- SnPtS4 (space group C2/m): LDA (VWN) conduction-band effective mass 0.39 m_0
- ordered W0.5Mo0.5S0.5Se1.5 (space group Cm): PET-OMat-S+D3(BJ) (machine-learned potential) formation energy from the elements -0.71 eV atom⁻¹
- Ga2AlAs3 (space group I-4m2), +1% uniaxial strain along [110]: DFT-PBE E_strain 0.518 meV atom⁻¹, uniaxial normal stress (compression negative) 0.753 GPa
- PI3 (phosphorus triiodide) (space group R-3), -1% uniaxial strain along [1-100]: rev-vdW-DF2 E_strain 0.308 meV atom⁻¹, uniaxial normal stress (compression negative) -0.227 GPa
- CaCrF4 (space group I4/mcm), no spin: DFT-PBEsol energy relative to the FM-initialized state 3069 meV per Cr atom
- SnSi2O6 (space group C2), -1.2% biaxial strain in the (100) plane: HSE06@PBE calculated band-gap energy 5.22 eV
- VOCl (space group Pmmn): rev-vdW-DF2 largest atomic spin magnetic moment 1.866 μ_B; vs observed: ordered moment 1.48 μB (orthorhombic, for V, 4 K)
- BiTe (bismuth monotelluride) (space group Fm-3m), +1.5% biaxial strain in the (110) plane: DFT (LDA) (remark: without LO-TO splitting) highest Γ-point phonon frequency 108 cm-1; vs observed: BiTe (P-3m1): highest zone-centre phonon 128 cm⁻¹ (film, Raman at room temperature)
- CdHgAsCl (space group P3m1): PBE+D3(BJ) a 4.471 Å, unit cell dimension c 6.917 Å, theoretical density 5.871 g/cm^3, average nearest-neighbor distance ⟨d_NN⟩ 2.632 Å
- ordered Hf0.25Zr0.75O2 (space group I-42m), -0.8% biaxial strain in the (110) plane: DFT-PBE conduction-band effective mass 0.83 m_0
- moissanite-6H (silicon carbide), started as P63mc: DFT-r2SCAN (remark: doubtful: it includes the strain energy of another functional's geometry) E − E(P3m1) -0.26 meV atom⁻¹
- MnSe (manganese(II) selenide) (space group I-4m2), +2% biaxial strain in the (110) plane, other dimensions held: DFT (LDA) ω_max(Γ) of the simulation cell 238.9 cm-1, largest atomic spin magnetic moment 3.815 μ_B, E_strain 5.721 meV atom⁻¹, average in-plane normal stress (+ tensile, − compressive) 2.139 GPa